Crystal	Space group	Case	experiment	Functional	Remark	Result
platinum telluride PtTe	R-3m	P replacing Te, +1% biaxial strain in the (0001) plane, 1/14 doping	-	PW91	-	density of states within about 0.4 eV of the Fermi level 0.455 states/eV per atom
niobium carbide NbC	F-43m	neutral C monovacancy, calculated in a cell of 32 atoms	-	DFT-PBE	-	density of states within about 0.4 eV of the Fermi level 0.543 states/eV per atom
cubic V4GaS8	-	-	V4GaS8 (R3m): ordered moment = 0.3 μB (for V, the larger of two sites' moments, at 1.5 K, by neutron diffraction, on a powder)	DFT-PBEsol	-	density of states within about 0.4 eV of the Fermi level 0.513 states/eV per atom; spin polarisation near the Fermi level 5.27 %; largest spin moment on one atom 1.069 μB
Nb2Se3Te	P3m1	+1% biaxial strain in the (0001) plane	-	r2SCAN+rVV10	doubtful	density of states within about 0.4 eV of the Fermi level 0.702 states/eV per atom
cobalt nickel silicide Co3Ni2Si10	C2/m	Bi replacing Si (site 5 of 5), substituted fraction x = 1/30	-	DFT (r2SCAN)	-	density of states within about 0.4 eV of the Fermi level 0.203 states/eV per atom
Ta4BC	P4/mcc	W replacing Ta, substituted fraction x = 1/16	-	DFT (r2SCAN)	doubtful: the cells may differ in a second way, such as a distortion that only some of them made, so their differences needn't come from the stated change	density of states within about 0.4 eV of the Fermi level 0.404 states/eV per atom
Si2CGe	Pmn21	B replacing C, 25% B doping	-	DFT (LDA)	-	density of states within about 0.4 eV of the Fermi level 0.084 states/eV per atom
ScNbB4	Pmmm	-	-	DFT-PBE	-	density of states within about 0.4 eV of the Fermi level 0.133 states/eV per atom
Ga3BP3Sb	P3m1	neutral P-on-Ga antisite defect (site 2 of 3), calculated in a cell of 32 atoms	-	DFT (LDA)	-	density of states within about 0.4 eV of the Fermi level 0.219 states/eV per atom
TiSnS4	C2/m	Ga substituting for Ti, 16.7% Ga	-	DFT (LDA)	doubtful	density of states within about 0.4 eV of the Fermi level 0.243 states/eV per atom
molybdenum boride Mo3B2	P4/mbm	neutral Mo monovacancy (6-fold site), calculated in a cell of 30 atoms	-	DFT (r2SCAN)	-	density of states within about 0.4 eV of the Fermi level 0.474 states/eV per atom
lacunar spinel GaTa4Se8	-	-	-	DFT (LDA)	doubtful	density of states within about 0.4 eV of the Fermi level 0.412 states/eV per atom
ZrTiN2	R-3m	neutral O interstitial, 28-atom cell	-	DFT (LDA)	-	density of states within about 0.4 eV of the Fermi level 0.351 states/eV per atom
Fe3GeC	Pm-3m	-	-	DFT-PBEsol	-	density of states within about 0.4 eV of the Fermi level 0.942 states/eV per atom
tantalum silicide TaSi2	P3212	neutral Si monovacancy (site 1 of 2), calculated in a cell of 27 atoms	-	DFT (r2SCAN)	-	density of states within about 0.4 eV of the Fermi level 0.280 states/eV per atom
TaMo3S4Se4	P3m1	neutral Se monovacancy (site 1 of 4), calculated in a cell of 36 atoms	-	optB88-vdW	-	density of states within about 0.4 eV of the Fermi level 0.243 states/eV per atom
Fe4O3F5	Amm2	neutral O monovacancy (site 3 of 3), calculated in a cell of 24 atoms	-	DFT-PBE	-	density of states within about 0.4 eV of the Fermi level 0.495 states/eV per atom; spin polarisation near the Fermi level -17.03 %; net spin moment of the cell 0.367 μB; largest spin moment on one atom 3.636 μB
IrPdSi2	Pmn21	(100) surface, 3.5 Å film	-	DFT-PBE	-	density of states within about 0.4 eV of the Fermi level 0.610 states/eV per atom
lanthanum platinum indium silicide LaPtInSi2	Pmm2	-	-	rev-vdW-DF2	-	density of states within about 0.4 eV of the Fermi level 0.321 states/eV per atom
lithium actinium mercury germanide LiAc4HgGe2	R-3m	Zn replacing Hg, substituted fraction x = 1/4	-	DFT (r2SCAN)	-	density of states within about 0.4 eV of the Fermi level 0.782 states/eV per atom
Ti3NbC2	Imm2	Ta substituting for Ti (site 2 of 3), 8.33% Ta	-	DFT-PBE	-	density of states within about 0.4 eV of the Fermi level 0.650 states/eV per atom
HfZrCN	R3m	O replacing N, 25% O doping	-	DFT (LDA)	-	density of states within about 0.4 eV of the Fermi level 0.253 states/eV per atom
TaMo3S8	Pmm2	-	-	optB86b-vdW	-	density of states within about 0.4 eV of the Fermi level 0.226 states/eV per atom
Ge3Si2C	P3m1	-	-	DFT (r2SCAN)	-	density of states within about 0.4 eV of the Fermi level 0.079 states/eV per atom
lanthanum ruthenium silicide LaRu3Si2	P6/mmm	Ga replacing Si, 8.33% Ga doping	-	DFT-PBE	-	density of states within about 0.4 eV of the Fermi level 0.816 states/eV per atom
cubic SrNbO3	-	-	-	DFT-PBEsol	-	density of states within about 0.4 eV of the Fermi level 0.237 states/eV per atom
beryllium lanthanum yttrium arsenide Be3LaYAs4	P-6m2	-	-	DFT-PBEsol	-	density of states within about 0.4 eV of the Fermi level 0.214 states/eV per atom; shear modulus (Hill average) 31.00 GPa; Young's modulus (Hill average) 80.20 GPa; elastic constant C11 126.1 GPa; elastic constant C12 55.02 GPa; elastic constant C13 30.89 GPa
NbGa3 intermetallic	Fmmm	-	-	PW91	-	density of states within about 0.4 eV of the Fermi level 0.211 states/eV per atom
Al2AsI	Cm	-	-	PBEsol+D3(BJ)	-	density of states within about 0.4 eV of the Fermi level 0.135 states/eV per atom
Co2NiPtSi8	P2/m	-	-	DFT-PBEsol	-	density of states within about 0.4 eV of the Fermi level 0.211 states/eV per atom
Pt3SSe5	P3m1	-	-	DFT (LDA)	-	density of states within about 0.4 eV of the Fermi level 0.248 states/eV per atom
IrPtGeSi	Pm	-	-	DFT-PBE	-	density of states within about 0.4 eV of the Fermi level 0.194 states/eV per atom